Calculations on CdMg4S5 in R3m with PBEsol yield a formation energy of -1.3 eV per atom.
Calculations on WMoO4 in Cmmm with PET-OMAD-S (machine-learned potential) yield a bulk modulus of 277 GPa.
With PBEsol, we obtain for La3Al3N2O6 in Cm (+1.5% uniaxial strain along [010]) a calculated band gap of 2.4 eV.
With r2SCAN, we obtain for SrPbTi2O6 in P4/mmm (remark: doubtful) a mean electron effective mass of 0.67 electron masses.
Calculations on Ti4C3N in R-3m (-2.25% biaxial strain in the (0001) plane) with r2SCAN yield a density of states within about 0.2 eV of the Fermi level of 0.209 states/eV per atom.
With PBEsol, we obtain for IrPtSi2 in P21/m (-1.5% biaxial strain in the (100) plane) a longest distance from Ir to its first shell of neighbours of 2.931 Å and a strain normal to the (100) plane of 1.012 %.
Calculations on cuprite (Cu2O) with r2SCAN+rVV10 yield a shear modulus (Hill average) of 3.64 GPa, a Young's modulus (Hill average) of 10.81 GPa, an elastic constant C11 of 137.6 GPa, an elastic constant C12 of 125.5 GPa and an elastic constant C44 of 2.54 GPa. When it is measured, the shear modulus is 10.3 GPa (single crystal, ultrasonic), the Young's modulus is 30.12 GPa (cuprite, 293 K), the C11 is 126.1 GPa (cuprite, 293 K), the C12 is 108.6 GPa (cuprite, 293 K) and the C44 is 10.9 GPa (4 K, ultrasonic pulse echo).
With HSE06, we obtain for Li3TaO4 in Pmn2_1 (+1% uniaxial strain along [001], other dimensions held) a calculated smallest direct gap of 7.199 eV. In the lab, unstrained Li3TaO4 (alloy, Fm-3m) shows a smallest direct gap of 4.95 eV (diffuse reflectance).
With PET-OMAD-S (machine-learned potential), we obtain for YAlN2 in P3m1 a shear modulus (Hill average) of 24.01 GPa, a Young's modulus (Hill average) of 67.68 GPa, an elastic constant C11 of 176.1 GPa, an elastic constant C12 of 81.89 GPa, an elastic constant C13 of 103.4 GPa and an elastic constant C33 of 200.9 GPa.
Calculations on In4As3Sb in Amm2 with PBE yield a formation energy of -0.2 eV per atom.
Calculations on MgAg2SiS4 in I-4 (+4.5% biaxial strain in the (001) plane) with SevenNet-0 (machine-learned potential) yield a volume of 23 Å³ per atom.
With PBE, we obtain for VNbO4 in Cmmm (+2% biaxial strain in the (100) plane) a density of states within about 0.2 eV of the Fermi level of 0.611 states/eV per atom, a spin polarisation near the Fermi level of 91.14 %, a largest spin moment on one atom of 1.693 μB, an energy relative to the unstrained cell of 11.54 meV/atom and a mean in-plane stress, positive in tension of 7.920 GPa.
Calculations on In3Ga2P2As3 in R3m with PBE0 yield a calculated band gap of 1.3 eV.
With PBE, we obtain for CuPt-ordered InGaAs2 (+1% biaxial strain in the (0001) plane, other dimensions held) a lowest optical phonon at the zone centre (negative if imaginary) of 49.73 cm⁻¹.
Calculations on AgCu7O4 in C2/m with PBE+D4 (remark: doubtful: it includes the strain energy of another functional's geometry) yield a formation energy of -0.3 eV per atom.
Calculations on ZnCdSn2O6 in R3 with r2SCAN yield a hole mass (harmonic mean over directions) of 2.748 m_e.
Calculations on Sr2BiTaO6 in R-3 with PBE0 yield a calculated band gap of 4.2 eV.
With PW91, we obtain for Sc2GaAlO6 in P-6m2 (-2.4% biaxial strain in the (0001) plane) a hole mass (harmonic mean over directions) of 1.350 m_e, an energy relative to the unstrained cell of 13.90 meV/atom and a mean in-plane stress, positive in tension of -8.646 GPa.
With HSE06@PBE, we obtain for Ge3Si3N8 in C2 (+0.75% biaxial strain in the (010) plane) a calculated band gap of 4.0 eV.
With HSE06@PBE, we obtain for α-NaS in P-62m a calculated band gap of 1.9 eV.
Calculations on Zr2Ag in I4/mmm (at 3 GPa) with PET-OMAD-S (machine-learned potential) yield a volume of 20 Å³ per atom. Experimentally, Zr2Ag (I4/mmm) at ambient pressure has a volume of 21.08 Å³/atom (diffraction).
Calculations on AuInTeSe in R3m with r2SCAN yield a density of states within about 0.2 eV of the Fermi level of 0.527 states/eV per atom and a mean Fermi velocity of 6.208 10⁵ m/s.
With LDA, we obtain for W2Sn2SSe7 in P3m1 a volume of 21 Å³ per atom.
Calculations on NaMn6TlO12 in P2 with r2SCAN yield a calculated gap between filled and empty bands at the mesh's k-points, which can be wider than the band gap (0 if under 0.1 eV) of 0.12 eV.
With PBEsol, we obtain for Sn2GePb in P3m1 a density of 6.517 g/cm³, a mean distance to the nearest neighbour of 2.752 Å, a lattice constant a of 4.499 Å, a lattice constant c of 7.520 Å and a mean distance from the Pb site to its 4 nearest neighbours of 2.813 Å.
Calculations on TiTaC2 in R-3m (-1.5% biaxial strain in the (0001) plane) with PBEsol yield a volume of 10 Å³ per atom.
Calculations on ZnF2 in Fm-3m with PET-OMAD-S (machine-learned potential) yield a volume of 10 Å³ per atom. In experiments on ZnF2 (P42/mnm), the volume is 11.56 Å³/atom (diffraction).
Calculations on L10 CoNi with MEAM (force field) yield an elastic constant C44 of 132.3 GPa, a Poisson's ratio (Hill average) of 0.298, a longitudinal speed of sound in a polycrystal of 6.157 km/s, a transverse speed of sound in a polycrystal of 3.305 km/s and an elastic Debye temperature of 493.8 K.
Calculations on NiPt in R-3m (+2% biaxial strain in the (0001) plane, other dimensions held) with PBE yield a net magnetic moment of 0.5 μB per atom. When unstrained Ni0.5Pt0.5 (alloy, Fm-3m) is measured, the saturation moment per atom is 0.22 μB (average moment per atom).
With PBE, we obtain for HfSSe in R3m (remark: doubtful: differences from other cells or methods may come from unequal k-meshes, smearings or other settings) an elastic constant C44 of 23.54 GPa.
With SCAN, we obtain for Fe6CoPd in Amm2 a net magnetic moment of 2.4 μB per atom.
Calculations on matlockite (PbFCl) in P4/nmm (-4.5% uniaxial strain along [001], other dimensions held) with PBE yield a calculated band gap of 3.5 eV. When unstrained PbFCl (P4/nmm) is measured, the optical gap is 4.59 eV (single crystal, transmission edge).